Computed values

Calculations on Ba2CdAs2 (Cmc21) with r2SCAN meta-GGA yield a net magnetic moment of 0.00 μB per atom.
Calculations on Y2Mn2O7 (Fd-3m) with r²SCAN+rVV10 yield a net magnetic moment of 0.55 μB per atom. Experiment gives it a saturation moment per atom of 0.4818 μB (powder, 5 K, magnetization versus field).
Calculations on Bi23Ge2AsO40 (P1) with r²SCANh yield a net magnetic moment of 0.00 μB per atom.
Calculations on LiNiCoO4 (Imma) with r2SCAN meta-GGA yield a net magnetic moment of 0.00 μB per atom.
With r²SCAN+rVV10, we obtain for Co2NbTe2 (Pnma) a net magnetic moment of 0.00 μB per atom.
Calculations on Mn2Co (I4/mmm) with r2SCAN meta-GGA yield a net magnetic moment of 0.00 μB per atom.
With r2SCAN meta-GGA, we obtain for Ta2NbC2 (C2/c) a net magnetic moment of 0.00 μB per atom.
With r2SCAN meta-GGA, we obtain for BaMg6O(PO4)4 (R-3m) a net magnetic moment of 0.00 μB per atom.
With r2SCAN meta-GGA, we obtain for AuCu3-type NdPt3 (remark: 4f moments left out) a net magnetic moment of 0.00 μB per atom.
Calculations on Co11ZnGa24 (I4/mmm) with r2SCAN meta-GGA yield a net magnetic moment of 0.00 μB per atom.
Calculations on Sc7Sb2Te2 (Imm2) with r²SCAN+rVV10 (remark: the magnetic order is undecided) yield a net magnetic moment of 0.09 μB per atom.
Calculations on Zr2VAl3 (R-3m) with r²SCAN-L yield a net magnetic moment of 0.00 μB per atom.
Calculations on CuMg2InSe4 (Pmn21) with r2SCAN meta-GGA yield a net magnetic moment of 0.00 μB per atom.
Calculations on monoclinic hafnium tetrafluoride with r2SCAN meta-GGA yield a net magnetic moment of 0.00 μB per atom.
Calculations on AlGe26Te27 (Fm-3m) with HSEsol yield a net magnetic moment of 0.00 μB per atom.
With r2SCAN meta-GGA, we obtain for Cu16Ga15OsSe24S8 (P1) a net magnetic moment of 0.00 μB per atom.
Calculations on CaYRh4 (F-43m) with r2SCAN meta-GGA yield a net magnetic moment of 0.00 μB per atom.
Calculations on potassium digermanate (Cc) with HSE06 hybrid DFT yield a net magnetic moment of 0.00 μB per atom.
With r²SCAN+rVV10, we obtain for Na2MnF8 (Pnma) (remark: the magnetic order is undecided) a net magnetic moment of 0.09 μB per atom.
With r²SCAN+rVV10, we obtain for ScMo (Pm-3m) a net magnetic moment of 0.00 μB per atom.
With r2SCAN meta-GGA, we obtain for W2NiB2 (Immm) a net magnetic moment of 0.00 μB per atom.
With r2SCAN meta-GGA, we obtain for ThOs4B4 (P42/n) a net magnetic moment of 0.00 μB per atom.
Calculations on VZnAl2 (I4/mmm) with r2SCAN meta-GGA yield a net magnetic moment of 0.00 μB per atom.
With r2SCAN meta-GGA, we obtain for Sm2Ni2Hg (Cmmm) (remark: 4f moments left out) a net magnetic moment of 0.00 μB per atom.
With r²SCAN+rVV10, we obtain for Tl2Mo2TeO9 (P21/c) a net magnetic moment of 0.00 μB per atom.
Calculations on Rb3Y(BO3)2 (P-3m1) with r2SCAN meta-GGA yield a net magnetic moment of 0.00 μB per atom.
With r2SCAN meta-GGA, we obtain for Mn4Co11Ge5 (R-3m) a net magnetic moment of 1.30 μB per atom.
Calculations on LiMgNbO4 (P4322) with r2SCAN meta-GGA yield a net magnetic moment of 0.00 μB per atom.
With r2SCAN meta-GGA, we obtain for Ca7TiIr16O48 (C2/m) (remark: the magnetic order is undecided) a net magnetic moment of 0.00 μB per atom.
Calculations on Zr4CoCu (P4/mcc) with r2SCAN meta-GGA (remark: the magnetic order is undecided) yield a net magnetic moment of 0.00 μB per atom.
Calculations on MgGaAlO4 (P4122) with r2SCAN meta-GGA yield a net magnetic moment of 0.00 μB per atom.
Calculations on NdLu2Ni9 (R-3m) with r2SCAN meta-GGA (remark: 4f moments left out) yield a net magnetic moment of 0.16 μB per atom.